Calculated properties

| compound | space group | case | theory | remark | result | expt. |
|---|---|---|---|---|---|---|
| rhombohedral B6O | #166 | - | HSEsol | - | a-axis lattice constant 5.340 Å; c 12.223 Å | a = 5.367, c = 12.325 Å |
| rhombohedral B4C | - | lattice parameters and atomic positions from r2SCAN+rVV10 | r2SCAN meta-GGA | - | high-frequency relative permittivity 7.85 | - |
| K2Hg(CN)4 | Fd-3m | - | LAK | - | second-order elastic constant C33 26.0 GPa; second-order elastic constant C44 2.0 GPa; second-order elastic constant C66 2.0 GPa | - |
| orthorhombic Cu2S4SnTl2 | #72 | - | RPBE | - | a-axis lattice constant 5.404 Å; unit-cell edge length b 12.005 Å; c 14.111 Å | a = 5.379, b = 11.268, c = 13.413 Å (175 K, diffraction, on the paper's own axes) |
| hexagonal B2Re | - | r2SCAN-optimized structure | RPA | - | bulk modulus 353 GPa | bulk modulus = 360 GPa (hexagonal B2Re, synchrotron powder XRD in diamond anvil cell) |
| ulexite (NaCaB5O6(OH)6·5H2O) | - | - | r2SCANh | - | bulk modulus 39 GPa | - |
| cubic AsIn | #216 | - | PET-OMATPES (a learned potential that was trained on r2SCAN), at its own relaxed structure and not DFT's | - | E_f -0.39 eV atom⁻¹ | formation enthalpy = -57.7 kJ/mol, or -0.299 eV/atom (ZnS type, 298 K) |
| xenotime O4PTm | - | - | rev-vdW-DF2 | - | bulk modulus 157 GPa | bulk modulus = 144 GPa (zircon, 300 K, high-pressure XRD) |
| rock-salt STh | - | - | optB88-vdW | - | average volume per atom 23.5 Å³/atom | volume = 22.80 Å³/atom (diffraction) |
| orthorhombic F3Sb | #40 | - | revPBE | - | average volume per atom 22.8 Å³/atom | volume = 16.76 Å³/atom (diffraction) |
| tetragonal SeTl | #140 | - | r2SCAN0 | - | average volume per atom 29.1 Å³/atom | volume = 28.02 Å³/atom (diffraction) |
| L10 MnPt | - | - | rVV10 | in its own antiferromagnetic order | magnetic moment per atom 0.00 μB per atom | - |
| RhAs3 | Im-3 | - | DFT (PBE) | - | a-axis lattice constant 8.565 Å | a = 8.443 Å |
| B2 ScAl | Pm-3m | - | r2SCAN meta-GGA | - | atomisation energy per atom 4.28 eV atom⁻¹ | - |
| Ni2TiSn | Fm-3m | - | r2SCAN+rVV10, corrected for spin-orbit coupling | - | E_f -0.45 eV atom⁻¹ | formation enthalpy = -187 kJ/mol (298 K, direct reaction calorimetry) |
| rock-salt CrN | - | - | PBE0 | - | calculated Eg 2.12 eV | - |
| monoclinic NdO4P | - | - | optB86b-vdW | - | shear modulus of a randomly oriented polycrystal 60.9 GPa; tensile modulus (isotropic) 157 GPa; isotropic Poisson ratio ν 0.288; second-order elastic constant C11 265 GPa; second-order elastic constant C12 69.6 GPa; second-order elastic constant C13 72.6 GPa | shear modulus = 63 GPa (polycrystal), Young's modulus = 157 GPa (monazite) |
| PbFeO(BO3) | Pnma | - | PBE0 | - | E_f -1.88 eV atom⁻¹ | - |
| Heusler AlNbNi2 | - | - | rev-vdW-DF2 | - | magnetic moment per atom 0.00 μB per atom | - |
| KCN | Pmmn | - | revPBE+D3 | - | shear modulus of a randomly oriented polycrystal 5.41 GPa; tensile modulus (isotropic) 14.5 GPa; isotropic Poisson ratio ν 0.338 | - |
| spinel Ga2O4Zn | - | - | BLYP | - | high-frequency relative permittivity 4.30 | electronic permittivity = 3.78 (single crystal, infrared ellipsometry) |
| orthorhombic AsKO5Ti | #33 | - | HSEsol | - | average volume per atom 14.2 Å³/atom | volume = 14.56 Å³/atom (diffraction) |
| paraelectric ISSb | - | - | HSE06+D3 | of the electrons alone, at long wavelengths | RI 3.11; birefringence 0.849 | ISSb (phase not stated): refractive index = 2.7 (single crystal, least principal value, typical value) |
| orthorhombic PdSe2 | - | - | HSE06 hybrid DFT | - | a-axis lattice constant 5.700 Å; unit-cell edge length b 5.854 Å; c 9.003 Å | a = 5.741, b = 5.866, c = 7.691 Å (powder, on the paper's own axes) |